PBEsol predicts that InGa3O6 [Cm] (at 3 GPa) has a cell volume per atom of 10.8 Å³ per atom.
In the lab, unstrained AlN (P63mc) shows a volume of 10.43 Å³/atom (diffraction). PBEsol gives w-aluminum nitride (+0.75% biaxial strain in the (0001) plane) a cell volume per atom of 10.6 Å³ per atom.
rigid-ion Morse (force field) predicts that BST50 [Amm2] (remark: doubtful) has a cell volume per atom of 12.4 Å³ per atom.
PBE+D3 predicts that wurtzite gallium antimonide [P6_3mc] has a cell volume per atom of 29.8 Å³ per atom.
GFN1-xTB (tight binding) gives W5S6Se4 [Cm] a cell volume per atom of 17.5 Å³ per atom.
PET-OMat-S (machine-learned potential) predicts that lanthanum yttrium oxide [P-3m1] (+3% biaxial strain in the (0001) plane) has a cell volume per atom of 15.5 Å³ per atom.
MACE-MPA-0 (machine-learned potential) gives Mo10Ge3Si3 [Fmm2] a cell volume per atom of 14.6 Å³ per atom.
PBEsol gives Mg5ZnO6 [P31m] a cell volume per atom of 11.9 Å³ per atom.
Measurements on unstrained TiPO4 (Cmcm) find a volume of 11.09 Å³/atom (diffraction). PET-OMAD-S (machine-learned potential) predicts that TiPO4 [Cmcm] (+0.5% biaxial strain in the (010) plane) has a cell volume per atom of 10.7 Å³ per atom.
rSCAN predicts that GeSi2O6 [C222] has a cell volume per atom of 14.6 Å³ per atom.
PET-OMAD-S (machine-learned potential) predicts that Pt4Au3Ag2Sn3 [P-3m1] (at 6 GPa) has a cell volume per atom of 16.7 Å³ per atom.
PBEsol predicts that Ge3Si7 [R3m] (+1% biaxial strain in the (0001) plane) has a cell volume per atom of 21.1 Å³ per atom.
SevenNet-0 (machine-learned potential) gives Ta2NbP3 [Amm2] a cell volume per atom of 16.0 Å³ per atom.
PBEsol predicts that GeBi2S2Te2 [I-4m2] (at 4 GPa) has a cell volume per atom of 27.1 Å³ per atom.
PET-OMAD-S (machine-learned potential) predicts that wurtzite SiGe [P6_3mc] (+1.5% biaxial strain in the (0001) plane) has a cell volume per atom of 21.7 Å³ per atom.
PBE predicts that Sr2ZrTiO6 [Fm-3m] has a cell volume per atom of 13.4 Å³ per atom.
PBEsol gives CdZnSnO4 [Imma] (-1.6% biaxial strain in the (010) plane) a cell volume per atom of 12.6 Å³ per atom.
LDA predicts that Pt3S2Se4 [Cm] has a cell volume per atom of 18.3 Å³ per atom.
r²SCAN gives SrPd2BiP [I4mm] a cell volume per atom of 21.9 Å³ per atom.
As measured, unstrained Nb (Im-3m) has a volume of 18.07 Å³/atom (diffraction). GFN1-xTB (tight binding) gives niobium [Im-3m] (-1% biaxial strain in the (001) plane) a cell volume per atom of 18.9 Å³ per atom.
EAM (force field) predicts that MoCoAl10 [R-3] (+0.8% biaxial strain in the (0001) plane) (remark: doubtful: it relaxed to a cell whose proportions differ from the given one's by over 8%) has a cell volume per atom of 16.5 Å³ per atom.
PBE+D3(BJ) gives In2SeS [P-6m2] (P-6m2 order with 33% unlike pairs) a cell volume per atom of 27.9 Å³ per atom.
rev-vdW-DF2 gives AsCoO2S [Pmm2] (at 4.5 GPa) a cell volume per atom of 13.0 Å³ per atom.
r²SCAN gives Ta2WN3 [R32] a cell volume per atom of 10.6 Å³ per atom.
PBE gives TaAl5 [P6322] a cell volume per atom of 16.3 Å³ per atom.
r²SCAN gives GaYSb2 [P3m1] a cell volume per atom of 35.2 Å³ per atom.
When BiTaO4 (Pnna) is measured, the volume is 13.72 Å³/atom (diffraction). PBE predicts that bismuth tantalate [I4_1/a] has a cell volume per atom of 13.8 Å³ per atom.
PBEsol gives In4AlSb2As3 [C2] a cell volume per atom of 29.5 Å³ per atom.
r²SCAN predicts that Ga3Al5As8 [P3m1] (P3m1 order with 25% unlike pairs) has a cell volume per atom of 22.8 Å³ per atom.
PBEsol predicts that ZrSnTe4 [P-4m2] has a cell volume per atom of 30.6 Å³ per atom.
PET-OMat-S (machine-learned potential) gives Li2TiWO6 [R3] (at 9 GPa) a cell volume per atom of 10.0 Å³ per atom.
In experiments on ZrGeTe4 (Cmc21), the volume is 29.04 Å³/atom (150 K, diffraction). PBE+D3(BJ) gives ZrGeTe4 [Cmc2_1] a cell volume per atom of 28.1 Å³ per atom.